Simulation summary

compound	symmetry	system	method	remark	result	measured
AlYF$_{6}$	Fm$\bar{3}$m, cubic	biaxial ε$_{∥}$ = -1.5%, (001) plane	PET-OMat-S (machine-learned potential)	-	cell volume per atom 15.7 Å3/atom	-
CuNi$_{3}$Fe$_{2}$	P4/mmm, tetragonal	-	SevenNet-l3i5 (machine-learned potential)	-	formation energy per atom -0.04 eV per atom	-
Mo$_{5}$Sc	C2/m, monoclinic	-	DFT (PBEsol)	without LO-TO splitting	highest optical phonon frequency at Γ 294 cm^-1	-
In$_{2}$ScCu$_{3}$O$_{6}$	C2/m, monoclinic	-	r2SCAN meta-GGA	-	density 5.757 g/cm^3; mean nearest-neighbor separation 1.917 angstrom; a-axis length 5.694 angstrom; b lattice parameter 9.863 angstrom; c lattice constant 6.068 angstrom; lattice angle β of the conventional cell 108.2 degrees	-
SrZnO$_{2}$ (strontium zinc oxide)	R$\bar{3}$m, rhombohedral	3 GPa	HSE06 hybrid DFT	without LO-TO splitting	highest optical phonon frequency at Γ 787 cm^-1	-
laitakarite (Bi$_{4}$Se$_{3}$)	R$\bar{3}$m, rhombohedral	-	optB86b-vdW	-	theoretical bandgap energy 0.00 eV	-
Al$_{2}$InSbAs$_{2}$	P3m1, trigonal	-	TM	-	electron effective mass 0.09 m_e	-
Zr4Ag3In	P4/mmm	-	BEEF-vdW	-	DOS near E$_{F}$ (about ±0.2 eV) 1.059 states/eV per atom	-
Be$_{5}$MgS$_{2}$Te$_{4}$	P3m1, trigonal	ε_[0001] = +1.5%, uniaxial	r2SCAN meta-GGA	-	ΔE vs. the undeformed cell 1.977 meV atom⁻¹; uniaxial stress (+ tensile, − compressive) 1.952 GPa	-
Zn$_{2}$Y	Imma, orthorhombic	-	DFT (PBEsol)	-	formation energy per atom -0.42 eV per atom	formation enthalpy = -143.8 kJ/mol (powder, 298 K, zinc vapour pressure by dew point)
Al4NAs3	Amm2	+3% biaxial strain in the (010) plane, other dimensions held	r2SCAN meta-GGA	-	lowest optical phonon frequency at Γ (imaginary shown as negative) -165.6 cm^-1	-
ordered Hg$_{0.25}$Zn$_{0.75}$S$_{0.5}$Se$_{0.5}$	Cmm2, orthorhombic	-	DFT-LDA	-	cell volume per atom 21.6 Å3/atom	-
Sc6O	P-31m	-4.5% uniaxial strain along [0001]	AM05	-	lowest optical phonon frequency at Γ (imaginary shown as negative) 161.9 cm^-1	-
VZr$_{2}$HfN$_{4}$	Pmmm, orthorhombic	in the HfZr$_{2}$NbN$_{4}$ lattice	GAM	-	DOS near E$_{F}$ (about ±0.2 eV) 0.357 states/eV per atom; spin polarization near the Fermi level 16.45 %; largest atomic spin magnetic moment 1.988 μB	-
TiSnO4	I-4m2	-	RS-DDH	-	theoretical bandgap energy 4.16 eV	-
ZrHf$_{2}$S$_{2}$Se$_{2}$Te$_{2}$	C2/m, monoclinic	-	r2SCAN+D3(BJ)-ATM	-	formation energy per atom -1.47 eV per atom	-
Cu$_{2}$PdTi	Pmmn, orthorhombic	-	MACE-MPA-0 (machine-learned potential)	-	shear modulus (VRH average) 57.09 GPa; Young's modulus (Voigt–Reuss–Hill average) 152.2 GPa; isotropic Poisson ratio (VRH) 0.333; v$_{L}$ (polycrystal) 5.192 km s⁻¹; shear sound speed (polycrystalline) 2.599 km s⁻¹; Debye temperature derived from elastic moduli 361.7 K	-
Ca5As7P	Cm	-	DFT (PBEsol)	-	cell volume per atom 24.2 Å3/atom	-
CsK2Tl2H5	C2/m	-	r2SCAN meta-GGA	-	hole eff. mass (directional harmonic avg.) 0.717 m_e	-
ordered Cs$_{0.25}$K$_{0.25}$Rb$_{0.5}$MgAs	I4mm, tetragonal	-	DFT (PBEsol)	-	lowest optical phonon frequency at Γ (imaginary shown as negative) 61.58 cm^-1	-
ordered Mg$_{0.5}$Cd$_{0.25}$Hg$_{0.25}$Te	P3m1, trigonal	biaxial ε$_{∥}$ = +2%, (0001) plane	DFT (PBEsol)	-	theoretical bandgap energy 0.50 eV	-
InTl$_{3}$Ba$_{4}$Sb$_{4}$	Cm, monoclinic	-	r2SCAN meta-GGA	-	formation energy per atom -0.84 eV per atom	-
Mo3WO12	P1	-1.5% biaxial strain in the (001) plane	HSE06 hybrid DFT	-	theoretical smallest valence-to-conduction band gap at the same k-point 2.901 eV; ΔE vs. the undeformed cell 1.354 meV atom⁻¹; average in-plane normal stress (+ tensile, − compressive) -1.037 GPa	-
PtZrBa$_{2}$O$_{6}$	Fm$\bar{3}$m, cubic	-	PET-OMat-S (machine-learned potential)	-	shear modulus (VRH average) 84.51 GPa; Young's modulus (Voigt–Reuss–Hill average) 215.1 GPa; C$_{11}$ 296.4 GPa; C$_{12}$ 87.92 GPa; C$_{44}$ 73.42 GPa; isotropic Poisson ratio (VRH) 0.272	-
ordered W$_{0.5}$Mo$_{0.5}$Rh	P4/mmm, tetragonal	-	PBEsol+DMFT	-	theoretical bandgap energy 0.00 eV	-
Zn$_{4}$AgIrSi$_{2}$	P$\bar{6}$m2, hexagonal	-	HSE06 hybrid DFT	-	theoretical bandgap energy 0.00 eV	-
TiTaN2	P-3m1	-	r2SCAN meta-GGA	-	DOS near E$_{F}$ (about ±0.2 eV) 0.556 states/eV per atom; Fermi-surface average of v$_{F}$ 3.462 10⁵ m/s	-
Y6MoO12	R-3	+3% uniaxial strain along [11-20]	DFT (PBEsol)	-	lowest optical phonon frequency at Γ (imaginary shown as negative) 97.34 cm^-1; average ε$_{∞}$ 4.912; n$_{avg}$ (long-wavelength limit, mean over directions) 2.216	-
AlGe2Sb	I-42d	+1.6% biaxial strain in the (001) plane, other dimensions held	MS1	-	ΔE vs. the undeformed cell 5.519 meV atom⁻¹; average in-plane normal stress (+ tensile, − compressive) 2.068 GPa	-
Sn$_{2}$HfS$_{6}$	R$\bar{3}$, rhombohedral	-	PET-OMat-S+D3(BJ) (machine-learned potential)	-	formation energy per atom -0.87 eV per atom	-
ordered RuAl$_{0.5}$Ga$_{0.5}$	P4/mmm, tetragonal	-	HSE12	-	cell volume per atom 13.2 Å3/atom	-
Ag2NiSi	P63/mmc	-	r2SCAN meta-GGA	-	formation energy per atom 0.06 eV per atom	-